Computed values

At the DFT-r2SCAN level, Pt2ThO6 in P-31m, No. 162 (no spin) shows a computed lowest direct bandgap of 2.21 eV.
According to DFT-HSE06, distrontium germanide in Fm-3m, No. 225 has a computed lowest direct bandgap of 0.76 eV and a computed band gap in the presence of spin-orbit coupling of 0.75 eV.
At the DFT-HSE06 level, AgZn2GaS4 in I-4, No. 82 shows a computed lowest direct bandgap of 2.49 eV.
According to DFT-HSE06, HgCdSeS in R3m, No. 160 has a computed lowest direct bandgap of 0.66 eV and a computed band gap in the presence of spin-orbit coupling of 0.54 eV.
At the DFT-HSE06 level, Cu2ZnSnTe2Se2 in C2, No. 5 shows a computed lowest direct bandgap of 0.59 eV and a computed band gap in the presence of spin-orbit coupling of 0.45 eV.
According to DFT-HSE06, SrH(OH) in P2_1/m, No. 11 has a computed lowest direct bandgap of 4.56 eV.
At the DFT-HSE06 level, Ba2ZnSi2O7 in C2/c, No. 15 shows a computed lowest direct bandgap of 6.07 eV and a computed band gap in the presence of spin-orbit coupling of 5.92 eV.
At the DFT-HSE06 level, senarmontite (antimony sesquioxide) shows a computed lowest direct bandgap of 4.51 eV. Experiment gives Sb2O3 (Pccn) a band gap of 3.32 eV (powder, UV-Vis diffuse reflectance).